First-principles data

rhombohedral ScAlN2(10-10) surface in R-3m, 5.2 Å film | DFT (PBE) | work function 3.7 eV
trigonal Co2NiSi6(10-10) surface in P-3m1, 6.6 Å film | r2SCAN meta-GGA | work function 4.9 eV
orthorhombic CaSn(010) surface in Cmcm, 5.6 Å film | DFT-LDA | work function 2.7 eV
rock-salt hafnium(IV) carbide(001) surface, 4.6 Å film | DFT (PBEsol) (remark: doubtful) | work function 3.1 eV [experiment: HfC (Fm-3m): work function = 3.4 eV]
hexagonal IrPtAu2(11-20) surface in P-6m2, 5.5 Å film | DFT (PBE) | work function 5.3 eV
monoclinic Be3Cu(001) surface in C2/m, 6.4 Å film | DFT (PBEsol) | work function 4.2 eV
rhombohedral CoNiSi4(11-20) surface in R-3m, 5.7 Å film | r2SCAN meta-GGA | work function 4.9 eV
ZrSSe, P_S defect in a sheet, 1 in 12 | r2SCAN meta-GGA (remark: doubtful) | work function 6.4 eV
hcp Y in P63/mmc, (10-11) surface, 10.9 Å film | r2SCAN meta-GGA | work function 3.2 eV [experiment: Y (P63/mmc): work function = 3.07 eV (thermal work function)]
hexagonal titanium monoarsenide(11-20) surface in P6_3/mmc, 5.4 Å film | DFT (PBEsol) | work function 4.3 eV
pyrite-type palladium diselenide(001) surface, 12.5 Å film | r2SCAN meta-GGA | work function 5.0 eV [experiment: PdSe2 (puckered pentagonal layered, Pbca): work function = 4.88 eV (film, 20 layers, Kelvin probe force microscopy)]
monoclinic TiW(001) surface in P2_1/m, 20.5 Å film | DFT (PBEsol) | work function 3.5 eV
δ′-niobium(III) nitride(11-20) surface, 8.9 Å film | r2SCAN meta-GGA | work function 3.8 eV [experiment: NbN (phase not stated): work function = 3.92 eV]
Fe3Co3NiPd2 in P31m, (10-10) surface, 11.5 Å film | DFT (PBEsol) | work function 4.5 eV
trigonal TaMo3N4(10-10) surface in P-3m1, 4.9 Å film | DFT (PBEsol) | work function 4.4 eV
monoclinic Ti5C2N3(100) surface in C2/m, 8.7 Å film | DFT (PBE) | work function 4.1 eV
KNi2Se2 in I4/mmm, (100) surface, 3.9 Å film | BLYP | work function 4.0 eV
orthorhombic CoAgSn2(100) surface in Pmn2_1, 3.9 Å film | DFT (PBEsol) | work function 4.0 eV
Pt2GeSi in Pmn21, (100) surface, 3.6 Å film | r2SCAN meta-GGA | work function 5.0 eV
NbSSe in R3m, sheet, 2 layers | PBE+D3(BJ) (remark: doubtful) | work function 5.8 eV
anatase-type iridium(IV) oxide(110) surface, 8.2 Å film | DFT (PBEsol) | work function 6.2 eV
rhombohedral dimolybdenum nitride(11-20) surface in R-3m, 4.4 Å film | DFT (PBE) | work function 4.0 eV [experiment: Mo2N (phase not stated): work function = 5.33 eV]
orthorhombic TiW2(100) surface in Fmmm, 7.9 Å film | DFT (PBE) | work function 4.0 eV
orthorhombic BaFe2S3(110) surface in Cmcm, 13.6 Å film | DFT (PBE) (remark: doubtful) | work function 3.4 eV
elemental bismuth-I(11-20) surface, 13.7 Å film | DFT (PBE) | work function 4.0 eV [experiment: Bi (R-3m): work function = 4.35 eV (polycrystal)]
hexagonal zirconium(III) nitride(10-10) surface in P6_3/mmc, 8.2 Å film | DFT-LDA | work function 3.6 eV [experiment: ZrN (Fm-3m): work function = 3.9 eV]
L12 TiZn3(111) surface in Pm-3m, 11.1 Å film | DFT (PBE) | work function 3.8 eV
chromium gallium carbide MAX phase(10-10) surface in P6_3/mmc, 12.3 Å film | r2SCAN meta-GGA (remark: doubtful) | work function 4.2 eV
orthorhombic Ta2WMo(010) surface in Immm, 4.6 Å film | DFT (PBEsol) | work function 4.7 eV
monoclinic HfTaTe4 in P2/m, sheet, 1 layer | rev-vdW-DF2 | work function 4.6 eV
triclinic Fe2SbAsS2(010) surface in P-1, 10.8 Å film | revPBE (remark: doubtful) | work function 4.5 eV
orthorhombic titanium monosilicide(100) surface in Cmmm, 5.4 Å film | DFT (PBEsol) | work function 4.0 eV